First-principles data

crystal, symmetry, case, method, volume [Å³/atom], measured
In2GaAlP4, P3m1, at 6 GPa, HSE06, 21.5, -
SSeSr₆Te₄, "C2/m, #12", -, MACE-MPA-0 (machine-learned potential), 35.0, -
Ga₂SSe₂, "Cm, #8", -, r²SCAN+D4, 25.6, -
Al₂Au₂NbV, "C2/m, #12", -, PBEsol, 15.8, -
AgGa₂NaO₄, "R3̄m, #166", 1/1 SL, LDA, 11.7, -
CrMo₃Ti₂V₆, "Immm, #71", -, r2SCAN, 14.2, -
CsI₂, "C2/m, #12", biaxially strained by +2% in the (100) plane, r2SCAN, 57.4, -
Cd2MgSeTe2, Imm2, -, PET-OMAD-S (machine-learned potential), 31.6, -
A15 PtV₃, -, -1.5% uniaxial deformation along [110], PBEsol, 13.4, unstrained PtV3 (Pm-3n): volume 13.89 Å³/atom (diffraction)
Zr2TaVN4, P3m1, -, LDA, 10.4, -
SSc₄Se₃Te₂, "C2, #5", biaxially strained by -1% in the (010) plane, r2SCAN, 26.2, -
InMgNi₂, "P4/mmm, #123", -, PET-OMat-S (machine-learned potential), 14.7, -
Cl₆STl₂, "Immm, #71", -, PET-MAD-S 1.6 (machine-learned potential), 26.0, -
PPbSr, "P4/nmm, #129", -, PBEsol, 29.1, -
2H-AlAuO₂, -, -, LAK, 11.5, -
CdIn₂Te₄, "I4/m, #87", -, HSE06, 36.6, CdIn2Te4 (I-4): volume 34.10 Å³/atom (diffraction)
Li₂NaRbSe₂, "P4mm, #99", -, r²SCAN+D3(BJ), 24.0, -
ScHfRuCu, F-43m, -, SOGGA, 16.2, -
Rb2Ge2SbBi, Cm, -, PBEsol, 34.2, -
MnP-type PdSi, -, -, PBEsol, 14.5, volume 14.51 Å³/atom (diffraction)
LaAgAs, P63/mmc, -, r2SCAN, 23.9, -
Ca₂MgNP, "P4/mmm, #123", -, LDA, 17.9, -
Ca4Po3Te, Pm-3m, -, PET-MAD-S 1.6 (machine-learned potential), 34.1, -
gamma-N₄Si₃, "Fd3̄m, #227", +2.4% uniaxial deformation along [001], MS0, 8.4, unstrained N4Si3 (P63/m): volume 10.42 Å³/atom (diffraction)
Si₄Ta₃, "I4/mmm, #139", -, rVV10, 15.6, -
Ba₂Cl₂O₂Zn, "C2/m, #12", -, r2SCAN, 23.3, -
scheelite-type O₄ScV, -, biaxially strained by +1.5% in the (001) plane, PBEsol, 10.4, unstrained O4ScV (I41/amd): volume 11.72 Å³/atom (diffraction)
AgAlCd₂Se₄, "I4̄2m, #121", -, PET-MAD-S 1.6 (machine-learned potential), 26.6, -
Al₁₀TiW, "P312, #149", -, HISS, 15.4, -
Ta, "Im3̄m, #229", -, optB86b-vdW, 18.0, volume 18.01 Å³/atom (diffraction)
Pd5Al, P4/mmm, -, MS1, 14.4, -
L21 AlCo₂Cr, -, -, PET-OMat-S (machine-learned potential), 11.6, -